{"formula": "Zn3Mg2O5", "sg": "R3m", "xc": "PBEsol+D3", "ΔHf [eV/atom]": -2.0}
{"formula": "BaCaMg4P4", "sg": "P2/m", "xc": "PET-OMat-S (machine-learned potential)", "ΔHf [eV/atom]": -0.9}
{"formula": "MgHg3S4", "sg": "Pm", "xc": "PBE+D3(BJ)", "remark": "doubtful: it includes the strain energy of another functional's geometry", "ΔHf [eV/atom]": -0.5}
{"formula": "MoB2", "sg": "P6_3/mmc", "measured": "MoB2 (hexagonal, P6/mmm): formation enthalpy -96.2 kJ/mol, or -0.332 eV/atom (298 K)", "xc": "PW91", "ΔHf [eV/atom]": -0.4}
{"formula": "CSi3", "sg": "P-4m2", "xc": "BLYP", "remark": "doubtful: it includes the strain energy of another functional's geometry", "ΔHf [eV/atom]": 0.3}
{"formula": "MnP-type NiSi", "sg": "Pnma", "measured": "formation enthalpy -86.3 kJ/mol, or -0.447 eV/atom", "xc": "LAK", "remark": "doubtful: it includes the strain energy of another functional's geometry", "ΔHf [eV/atom]": -0.3}
{"formula": "RbO", "sg": "P-62m", "measured": "Rb2O2 (Immm): formation enthalpy -472 kJ/mol (298 K)", "xc": "WC", "ΔHf [eV/atom]": -1.2}
{"formula": "NbV2TiO8", "sg": "Pm", "xc": "r²SCAN", "remark": "doubtful: it includes the strain energy of another functional's geometry", "ΔHf [eV/atom]": -2.8}
{"formula": "SbSI", "sg": "Pnma", "case": "started as Pnma", "measured": "SbSI (phase not stated): formation enthalpy -25.4 kcal/mol (vapour pressure measurement)", "xc": "PBE+D3(BJ)", "ΔHf [eV/atom]": -0.5}
{"formula": "InSc5N6", "sg": "P-3m1", "xc": "LDA", "ΔHf [eV/atom]": -1.9}
{"formula": "In2BP2As", "sg": "Imm2", "xc": "PBEsol+D3", "ΔHf [eV/atom]": -0.1}
{"formula": "Tl2MoB2", "sg": "Imm2", "xc": "PBEsol", "ΔHf [eV/atom]": 0.6}
{"formula": "ZrHfO4", "sg": "R-3m", "xc": "SevenNet-l3i5 (machine-learned potential)", "ΔHf [eV/atom]": -3.4}
{"formula": "Pd6MoZr", "sg": "Pmm2", "xc": "PBE", "ΔHf [eV/atom]": -0.4}
{"formula": "HfNb2CN2", "sg": "I4/mmm", "xc": "PET-OMat-S (machine-learned potential)", "ΔHf [eV/atom]": -1.0}
{"formula": "In4C2Ge", "sg": "R3m", "xc": "r2SCAN+rVV10", "remark": "doubtful: it includes the strain energy of another functional's geometry", "ΔHf [eV/atom]": 0.8}
{"formula": "NaCsGeBr6", "sg": "F-43m", "xc": "PBEsol", "ΔHf [eV/atom]": -1.1}
{"formula": "LaAu3SiAl", "sg": "P2/m", "xc": "PBEsol", "remark": "doubtful: it includes the strain energy of another functional's geometry", "ΔHf [eV/atom]": -0.6}
{"formula": "PbTiO2Se", "sg": "P4/mmm", "xc": "MACE-MPA-0+D3(BJ) (machine-learned potential)", "ΔHf [eV/atom]": -1.7}
{"formula": "Ga3AlAs2Bi2", "sg": "P3m1", "xc": "PBE", "ΔHf [eV/atom]": -0.1}
{"formula": "ZnN2H4Se", "sg": "P2_1", "xc": "r²SCAN", "ΔHf [eV/atom]": -0.3}
{"formula": "MoFe2Al", "sg": "I4/mmm", "xc": "PBE", "ΔHf [eV/atom]": -0.2}
{"formula": "Pt3Ti5Si8", "sg": "Pm", "xc": "rev-vdW-DF2", "ΔHf [eV/atom]": -0.5}
{"formula": "GeTeO4", "sg": "Cmmm", "xc": "PBE", "ΔHf [eV/atom]": -1.1}